At the PBEsol+SOC level, C2 Co1 Pu1 in Amm2 shows a magnetic moment of 1.07 μ_B/atom. According to r2SCAN, Cs2RbNbOF5 in I4mm (-1% biaxial strain in the (100) plane) has a theoretical band gap E$_{g}$ of 0.00 eV. At the PBEsol level, Cu1 Hf1 Ir2 in P4/mmm shows a c$_{13}$ of 203.9 GPa, a c$_{33}$ of 354.4 GPa, a c$_{44}$ of 135.4 GPa, a polycrystalline Poisson's ratio ν (Hill average) of 0.303, a speed of sound (longitudinal, polycrystalline) of 4.771 km/s and a polycrystalline transverse sound velocity of 2.538 km/s. At the MACE-MPA-0 (machine-learned potential) level, HfTaSi4C6 in Cm shows an atomic volume of 12.0 Å3/atom. At the r2SCAN level, Ti2SiGeO8 in Pmma shows an atomic volume of 9.5 Å3/atom. According to r2SCAN+D3(BJ), Te2 Zr3 in I4/mmm (-3% (001) biaxial strain) has an atomic volume of 24.4 Å3/atom. According to PET-OMat-S (machine-learned potential), Al3 Sc5 in I4/mcm has an atomic volume of 21.3 Å3/atom. According to MACE-MPA-0 (machine-learned potential), As2 Ba5 O1 Te1 in P4/mmm (constrained to the Ba$_{5}$Sb$_{2}$OTe lattice) has a G$_{H}$ of 16.16 GPa, a Hill-averaged Young's modulus of 39.96 GPa, a c$_{11}$ of 54.73 GPa, a c$_{12}$ of 8.90 GPa, a c$_{13}$ of 13.07 GPa and a c$_{33}$ of 48.05 GPa. At the LDA level, Pb5 S1 Te5 Zn1 in P3m1 (constrained to the Hg$_{5}$ZnSTe$_{5}$ lattice) shows an electronic density of states near the Fermi level (within about 0.4 eV) of 0.288 states/eV per atom. According to PBEsol, Zr8NiRuGa2 in P422 has a min. optical phonon freq. at Γ (imag. as negative) of 47.11 1/cm. According to PBEsol, Al5 Co4 Ir1 in P4/mmm has an enthalpy of formation of -0.68 eV/atom. At the HSE06 level, silver(I) dicyanamide in Pnma (2 GPa) shows an atomic volume of 14.4 Å3/atom. When AgC2N3 (Pnma) at ambient pressure is measured, the volume is 14.53 Å³/atom (diffraction). According to HSE06, Cu2 Ge1 S4 Sr1 in P3$_{2}$21 (+4.5% [11-20] uniaxial strain) has a theoretical band gap E$_{g}$ of 2.40 eV. In the lab, unstrained Cu2 Ge1 S4 Sr1 (trigonal) shows a band gap of 2.8 eV. According to HSE06, Cd1 Te2 Zn1 in Aem2 has a theoretical band gap E$_{g}$ of 1.77 eV. At the r2SCAN level, Fe6In2N in Fm-3m shows a largest on-site spin moment of 2.680 Bohr magnetons. According to r2SCAN+D3(BJ), carbon bisulfide in Cmce (remark: without LO-TO splitting) has a top zone-centre optical mode of 1575 1/cm. Measurements on CS2 (Cmce) find a highest zone-centre phonon of 1530 cm⁻¹ (ATR infrared). At the rev-vdW-DF2 level, MgO in Fm-3m shows a ρ$_{calc}$ of 3.558 g/cm^3 and an a of 4.222 Å. When MgO (Fm-3m) is measured, the density is 3.56 g/cm³ (periclase) and a = 4.21 Å (rock-salt, 298 K). At the PBEsol+DMFT level, manganese germanium nitride in P6$_{3}$/mmc shows a maximum long-time d-shell magnetic moment in the paramagnetic phase of 2.821 Bohr magnetons and a maximum equal-time d-shell moment of 3.097 Bohr magnetons. At the SevenNet-0 (machine-learned potential) level, In3 Pt2 Y3 in P-62m shows an atomic volume of 23.7 Å3/atom. According to r2SCAN, Mn2PtNi6 in C2/m has a magnetic moment of 1.34 μ_B/atom. At the PBEsol level, ReMoPAs3 in Cm shows an electronic density of states near the Fermi level (within about 0.2 eV) of 0.452 states/eV per atom. At the HSE06+D3 level, F2 H2 Sn1 in C2/c (1 GPa) (remark: doubtful: it relaxed to a cell whose proportions differ from the given one's by over 8%) shows an atomic volume of 13.0 Å3/atom. At the r2SCAN+rVV10 level, Al1 Ge4 Ni3 Y2 in P-4m2 (remark: doubtful) shows an electronic density of states near the Fermi level (within about 0.2 eV) of 0.296 states/eV per atom. At the MEAM (force field) level, Co1 Fe5 Mn2 in P4mm shows an incompressibility of 169 GPa.